{"formula": "orthorhombic TaPt5", "sg": "No. 65", "xc": "GGA-PBEsol", "volume per atom [Å³ per atom]": 15}
{"formula": "Cu6TaVSe8", "sg": "P-4m2", "xc": "SCAN", "computed energy band gap [eV]": 1.1}
{"formula": "Sr2HfS4", "sg": "Pbam", "xc": "r²SCAN", "remark": "without LO-TO splitting", "highest-frequency Γ mode without LO–TO splitting [cm^-1]": 337}
{"formula": "tetragonal TiMo2Ru3", "sg": "No. 123", "case": "using the TiTa2Ru3 cell parameters", "xc": "HSE06", "mean density of states in a window of roughly ±0.2 eV centred on E_F [states/eV per atom]": 0.881}
{"formula": "tetragonal ZrPtGe2", "sg": "No. 129", "xc": "GGA-PBEsol", "elastic stiffness constant C33 [GPa]": 208.5, "elastic stiffness constant C44 [GPa]": 87.15, "Poisson's ratio (Voigt–Reuss–Hill average)": 0.268, "longitudinal sound velocity v_l (polycrystalline) [km s⁻¹]": 4.852, "shear sound speed (polycrystalline) [km s⁻¹]": 2.733, "Debye temperature from elastic constants [K]": 352.3}
{"formula": "orthorhombic In5Sn", "sg": "No. 65", "xc": "r²SCAN", "computed energy band gap [eV]": 0.0}
{"formula": "tetragonal ZrAgGa2", "sg": "No. 123", "xc": "GGA-PBEsol", "volume per atom [Å³ per atom]": 17}
{"formula": "trigonal Hf2SnS2Se4", "sg": "No. 156", "case": "under biaxial strain of +1.5% in the (0001) plane", "xc": "rVV10", "remark": "without LO-TO splitting", "highest-frequency Γ mode without LO–TO splitting [cm^-1]": 297}
{"formula": "monoclinic YRh", "sg": "No. 11", "xc": "N12", "mean density of states in a window of roughly ±0.4 eV centred on E_F [states/eV per atom]": 0.525}
{"formula": "tetragonal ZrAuCd2", "sg": "No. 123", "xc": "GGA-PBEsol", "ΔH_f [eV atom⁻¹]": -0.2}
{"formula": "monoclinic Na2In3Cl5", "sg": "No. 12", "xc": "r2SCAN+SOC", "directionally averaged hole effective mass (harmonic mean) [m₀]": 0.769}
{"formula": "rhombohedral Cd2Zn3O5", "sg": "No. 160", "xc": "HSEsol", "volume per atom [Å³ per atom]": 13}
{"formula": "YNiSi2", "sg": "Amm2", "xc": "PET-OMat-S (machine-learned potential)", "volume per atom [Å³ per atom]": 19}
{"formula": "3C-carborundum", "sg": "No. 216", "case": "under biaxial strain of +0.5% in the (111) plane", "observed": "SiC (3C, F-43m): hole mobility 100 cm²/(V s) (298 K, low doping); unstrained SiC (F-43m): electron mobility 800 cm²/(V s) (295 K, Hall mobility)", "xc": "PBEsol on HSE06 bands + SOC", "direction-averaged μ_e at room temperature [cm² V⁻¹ s⁻¹]": 2084, "electron mobility μ_n (avg. in strained plane, T = 300 K) [cm² V⁻¹ s⁻¹]": 2103, "electron mobility μ_⊥ (perpendicular to the strained plane, T = 300 K) [cm² V⁻¹ s⁻¹]": 2044, "isotropically averaged hole mobility (T = 300 K) [cm² V⁻¹ s⁻¹]": 226.2, "⟨μ_h⟩ in the strained plane (300 K) [cm² V⁻¹ s⁻¹]": 115.4, "hole mobility μ_h normal to the plane of strain at room temperature [cm² V⁻¹ s⁻¹]": 448.0}
{"formula": "rhombohedral RhScAl2S6", "sg": "No. 148", "xc": "PET-OMat-S (machine-learned potential)", "volume per atom [Å³ per atom]": 19}
{"formula": "tetragonal LaPtAs", "sg": "No. 109", "case": "under biaxial strain of +3% in the (110) plane", "xc": "GGA-PBEsol", "remark": "without LO-TO splitting", "highest-frequency Γ mode without LO–TO splitting [cm^-1]": 219}
{"formula": "monoclinic YSc2In3Te6", "sg": "No. 12", "xc": "mTASK", "remark": "doubtful", "electron band mass [m₀]": 0.87}
{"formula": "cubic nickel digermanide (NiGe2)", "sg": "No. 225", "xc": "PBEsol+DMFT", "largest screened d-shell local moment in the paramagnetic phase [μB]": 0.027, "largest instantaneous d-shell magnetic moment [μB]": 0.985, "quasi-particle mass in units of the bare band mass": 1.103}
{"formula": "Ba2BiNbO6", "sg": "C2/m", "xc": "r²SCAN", "ΔH_f [eV atom⁻¹]": -2.7}
{"formula": "rhombohedral Cd6ZnTe7", "sg": "No. 160", "xc": "r²SCAN", "directionally averaged hole effective mass (harmonic mean) [m₀]": 0.227}
{"formula": "cubic PbZn3Se4", "sg": "No. 215", "xc": "GGA-PBEsol", "compression modulus [GPa]": 53}
{"formula": "tetragonal MgSrZn2O4", "sg": "No. 121", "xc": "SevenNet-l3i5 (machine-learned potential)", "volume per atom [Å³ per atom]": 13}
{"formula": "rhombohedral CoPt2NiSi2", "sg": "No. 160", "case": "under biaxial strain of +0.75% in the (0001) plane", "xc": "r²SCAN", "volume per atom [Å³ per atom]": 14}
{"formula": "2H-YCuO2", "sg": "No. 194", "case": "+1.6% biaxial strain parallel to (10-10), zero out-of-plane strain", "xc": "r²SCAN", "elastic strain energy [meV per atom]": 7.363, "average in-plane stress (tensile positive) [GPa]": 4.947}